{"formula": "HfMnNi4Ga2", "sg": "R-3m", "case": "(01-18) surface", "xc": "DFT (r2SCAN)", "work function [eV]": 4.4}
{"formula": "MgTi2N3", "sg": "Immm", "case": "(010) facet", "xc": "DFT (r2SCAN)", "work function [eV]": 2.8}
{"formula": "HfB2O5", "sg": "P1", "case": "temperature: 300", "xc": "Boltzmann equation in the hybrid HSE06", "mean lattice thermal conductivity at 300 K by the Boltzmann equation in HSE06 [W/(m K)]": 20.96, "lattice thermal conductivity in HSE06 at 300 K in the worst direction [W/(m K)]": 17.7, "ratio of the best direction's lattice thermal conductivity to the worst's at 300 K by the Boltzmann equation in HSE06": 1.35, "mean width of the phonons, as a share of their frequency, at 300 K by the Boltzmann equation in HSE06 [%]": 0.93, "share of the lattice thermal conductivity that is tunnelling between modes at 300 K by the Boltzmann equation in HSE06 [%]": 0.81}
{"formula": "TbTeF", "sg": "P213", "xc": "hybrid DFT (HSE06)", "remark": "4f levels left out", "calculated band gap [eV]": 3.4}
{"formula": "NbMoO4", "sg": "I4_1md", "xc": "r²SCAN+U", "shear modulus [GPa]": 82, "Young's modulus [GPa]": 219}
{"formula": "PdGa3", "sg": "P4_2/mnm", "xc": "r²SCAN, from the optical spectrum", "plasma energy of the free electrons [eV]": 3.99}
{"formula": "zinc(II) oxide", "sg": "Fm-3m", "case": "temperature: 300", "measured": "ZnO (P63mc): thermal conductivity 42 W/(m K) (in the basal plane, 295 K, time-domain thermoreflectance), thermal conductivity 55 W/(m K) (along c, 295 K, time-domain thermoreflectance)", "xc": "Boltzmann equation in PET-MAD, on a structure that the potential relaxed and DFT didn't", "share of the lattice thermal conductivity that is tunnelling between modes at 300 K by the Boltzmann equation in a learned potential [%]": 4.22, "share of the heat-carrying phonons' scattering that is by four-phonon collisions at 300 K by the Boltzmann equation in a learned potential [%]": 14.5, "free path beyond which half of the heat is carried at 300 K by the Boltzmann equation in a learned potential [nm]": 22.8, "lattice thermal conductivity along a at 300 K by the Boltzmann equation in a learned potential [W/(m K)]": 10.97, "lattice thermal conductivity along b at 300 K by the Boltzmann equation in a learned potential [W/(m K)]": 10.97, "lattice thermal conductivity along c at 300 K by the Boltzmann equation in a learned potential [W/(m K)]": 10.97}
{"formula": "MoBO3", "sg": "P6_3/m", "xc": "Boltzmann equation in r²SCAN+U", "remark": "without scattering by spins", "ratio of the best direction's lattice thermal conductivity to the worst's at 300 K by the Boltzmann equation in r2SCAN+U": 1.54, "lattice thermal conductivity in r2SCAN+U at 300 K in the worst direction [W/(m K)]": 23.5, "mean lattice thermal conductivity at 300 K by the Boltzmann equation in r2SCAN+U [W/(m K)]": 27.70}
{"formula": "calcium metavanadate", "sg": "C2/m", "case": "(100) facet", "xc": "DFT (r2SCAN)", "surface energy [J/m2]": 0.5}
{"formula": "Sr2BiCoTi2O9", "sg": "P3c1", "xc": "r²SCAN+rVV10", "net moment [μB/atom]": 0.0}
{"formula": "SrRh2O4", "sg": "Pnma", "xc": "DFT (r2SCAN)", "shear modulus [GPa]": 87, "Young's modulus [GPa]": 227}
{"formula": "LaRhSi", "sg": "P2_13", "xc": "linear response in PBEsol", "electron-phonon coupling λ": 0.35}
{"formula": "Zr4O5N", "sg": "P-42m", "xc": "DFT (r2SCAN)", "net moment [μB/atom]": 0.0}
{"formula": "tungsten dioxide", "sg": "P6_3/mmc", "xc": "hybrid DFT (HSE06)", "calculated band gap [eV]": 1.7}
{"formula": "Rb3Sc(PO4)2", "sg": "P-3m1", "xc": "DFT (r2SCAN)", "energy of formation [eV/atom]": -2.8}
{"formula": "BiAsO3", "sg": "P2_1/c", "xc": "r²SCAN+D4", "static permittivity": 19}
{"formula": "CsRbHfMoN4", "sg": "P2_13", "xc": "DFT (r2SCAN)", "energy of formation [eV/atom]": -0.9}
{"formula": "TiNb2", "sg": "P2_1/m", "case": "(30-1) facet", "xc": "r²SCAN+rVV10", "surface energy [J/m2]": 2.6}
{"formula": "Ca2Mg2(CN2)N2", "sg": "Pnma", "xc": "G₀W₀@r²SCAN", "calculated least direct gap by G0W0 with spin-orbit coupling [eV]": 2.71, "calculated excess of the least direct gap over the band gap by G0W0 with spin-orbit coupling [eV]": 0.06}
{"formula": "Sc3Te4", "sg": "R3m", "xc": "r²SCAN, intrinsic part, bands filled at 300 K", "spin Hall conductivity in r2SCAN with the spin along its own flow [ħ/e S/cm]": 65, "spin Hall conductivity in r2SCAN [ħ/e S/cm]": -4}
{"formula": "ordered Sn0.5Ge0.5Te", "sg": "R3m", "xc": "r²SCAN+rVV10", "lattice thermal conductivity along a at 300 K by the Boltzmann equation in r2SCAN [W/(m K)]": 4.99, "lattice thermal conductivity along b at 300 K by the Boltzmann equation in r2SCAN [W/(m K)]": 4.99, "lattice thermal conductivity along c at 300 K by the Boltzmann equation in r2SCAN [W/(m K)]": 0.99, "free path beyond which half of the heat is carried at 300 K by the Boltzmann equation in r2SCAN [nm]": 50.1, "mean lattice thermal conductivity with one isotope of each element at 300 K by the Boltzmann equation in r2SCAN [W/(m K)]": 3.72, "share of the heat-carrying phonons' scattering that is by four-phonon collisions at 300 K by the Boltzmann equation in r2SCAN [%]": 7.6}
{"formula": "Zr3Ag", "sg": "P63/mmc", "xc": "r²SCAN+rVV10", "bulk modulus [GPa]": 101}
{"formula": "Zn2Sn3Te5", "sg": "R3m", "case": "temperature: 600, bands: hse06, carriers: electrons, doping: 19", "xc": "AMSET without the carriers' screening of phonons (r²SCAN's bands fitted to HSE06's, with spin-orbit coupling)", "mobility of electrons at 600 K by AMSET [cm²/(V s)]": 69, "mobility of electrons at 600 K by AMSET along the second-best axis [cm²/(V s)]": 76, "share of polar phonons in the pure crystal's scattering of electrons at 600 K [%]": 87, "rate at which polar phonons scatter electrons in the pure crystal at 600 K [per ps]": 80.6, "mobility with 10¹⁹ electrons per cm³ at 600 K by AMSET [cm²/(V s)]": 64, "conductivity with 10¹⁹ electrons per cm³ at 600 K by AMSET [S/cm]": 103}
{"formula": "PtTe3", "sg": "R-3m", "xc": "r²SCAN+rVV10", "energy of formation [eV/atom]": -0.2}